Formula & Symmetry & System & Theory & Remark & Result & measured \\
\hline
FeCo$_3$ & No. 12 & - & PBE & - & a-axis lattice constant 8.310 Å; lattice parameter b 2.513 Å; c-axis length 4.325 Å; theoretical density 8.692 g/cc; mean nearest-neighbour distance 2.478 Å; ∠(a, c) of the conventional cell 100.2 deg & - \\
Zr$_3$Mo$_3$Bi$_2$ & No. 155 & - & r2SCAN+SOC & doubtful: it includes the strain energy of another functional's geometry & E$_f$ 0.06 eV per atom & - \\
CdHgCl4 & P-4m2 & - & r2SCAN+D3(BJ) & doubtful & hole effective mass m$_h$* harmonically averaged over directions 1.009 m_e & - \\
3R-WSe$_2$ & - & pressure: 2 GPa & PBE+D3(BJ) & - & volume per atom 19.1 A^3/atom & WSe2 (P63/mmc) at ambient pressure: volume = 20.26 Å³/atom (diffraction) \\
SrTi$_2$GeO$_6$ & No. 123 & - & PBE & - & computed bandgap energy 1.99 eV & - \\
Ti2NbCN2 & P-3m1 & - & optB88-vdW & doubtful: the k-mesh, or the interpolation on it, may be too coarse & electronic density of states near the Fermi level (within about 0.2 eV) 0.368 states/eV per atom & - \\
BiVO4 & Cmmm & - & PBE & without LO-TO splitting & maximum zone-center phonon frequency (no LO-TO splitting) 666 cm-1 & BiVO4 (monoclinic fergusonite-type (scheelite-derived), C2/c): highest zone-centre phonon = 830 cm⁻¹ (single crystal, 300 K, Raman spectroscopy) \\
Sr$_2$InPO$_6$ & No. 225 & - & PBEsol & - & min. optical phonon freq. at Γ (imag. as negative) -104.4 cm-1; relative permittivity ε$_r$ (electronic contribution, averaged over directions) 4.245 & - \\